First-principles data

HSE06+D3 run on N (nitrogen) in P6₃/mmc, #194, at 1.5 GPa (remark: without LO-TO splitting) finished: top zone-centre optical mode = 2564 cm^-1 [measured: N2 (Pa-3) at ambient pressure: highest zone-centre phonon 2328 cm⁻¹ (Raman)]
DFT-PBEsol run on La3Ni2Au in P4/mmm, on the lattice of Y3Ni2Au finished: mean nearest-neighbour distance = 2.919 Å, mean bond length between the La site and its 14 nearest neighbours = 3.152 Å
DFT-r2SCAN run on LaCoBN in P4/nmm (remark: doubtful: two programs disagree under PBEsol) finished: cell length c = 7.366 Å
DFT-r2SCAN run on Cl₆GaTl in R3̄, #148 finished: E_form = -1.00 eV/atom
PET-OMAD-S+D3(BJ) (machine-learned potential) run on AsGa₄In₂NP₄ in P1, #1, -0.5% biaxial strain in the (100) plane finished: elastic strain energy = 0.425 meV atom⁻¹, average of the two in-plane principal stresses (tension taken as positive) = -0.697 GPa
DFT-HSE06 run on Pb₃STe₂ in C2/m, #12 finished: lattice parameter a = 7.750 Å, b = 4.475 Å, cell length c = 10.96 Å, ρ = 7.938 g/cm^3, mean nearest-neighbour distance = 3.132 Å, mean separation ⟨d⟩ between tellurium and its 6 closest neighbors = 3.235 Å
DFT-r2SCAN run on GaInN₄Y₂ in Amm2, #38 finished: hole effective mass (harmonic mean over directions) = 1.719 m_e, maximum zone-centre vibrational frequency of the computational cell = 597.6 cm^-1
HSE06+D3 run on Si3H12GaN in R3m finished: ρ = 1.419 g/cm^3, mean nearest-neighbour distance = 1.516 Å, lattice parameter a = 10.32 Å, cell length c = 6.850 Å, mean bond length between the Si site and its 3 nearest neighbours = 1.478 Å